Computed values

Task: estimate the r2SCAN meta-GGA result for Cd4 Se1 Te3 (Pmm2) (-3% biaxial strain parallel to (100)).
Answer: calculated band-gap energy 0.96 eV

Task: estimate the WC result for Cd2 Hg1 Mg1 Te4 (Cm) (+2.4% [001] uniaxial strain).
Answer: calculated minimum direct band gap 0.685 eV

Q: What does DFT (PBEsol) give for Br6 Cs3 Ho1 (Fm-3m)?
A: The crystallographic density D_x is 3.864 g/cm3, the average nearest-neighbor distance is 3.117 Å, the cell length a is 12.15 Å and the average nearest-neighbor distance at the 6-coordinate Ho site is 2.748 Å.

Q: What does DFT (PBEsol) give for O3 Sn1 Zr1 (Pm-3m)?
A: The formation enthalpy is -2.42 eV atom⁻¹.

Task: estimate the MACE-MPA-0 (machine-learned potential) result for a 2D slab of Bi1 Sb1 Se1 Te2 (+3.2% in-plane uniaxial strain perpendicular to the shortest lattice vector) (remark: without LO-TO splitting).
Answer: highest phonon wavenumber at q = 0 (without LO–TO splitting) 188 cm-1

Task: estimate the LDA+U result for Ni1 P1 S3 (C2/m) (+0.75% biaxial strain parallel to (001)).
Answer: largest single-site spin moment (m_max) 1.505 μB
As measured, unstrained Ni1 P1 S3 (monoclinic layered honeycomb, C2/m) has an ordered moment of 1.05 μB (for Ni, quoted from earlier experiment).

Q: What does vdW-DF2 give for Bi1 La1 O6 Sr2 (P4/mmm)?
A: The volume per atom is 18.6 A^3/atom.

Task: estimate the DFT (PBE) result for ReO3-type WO3 (-2% [110] uniaxial strain).
Answer: lowest ω_opt(Γ) (< 0 if imaginary) -298.7 cm-1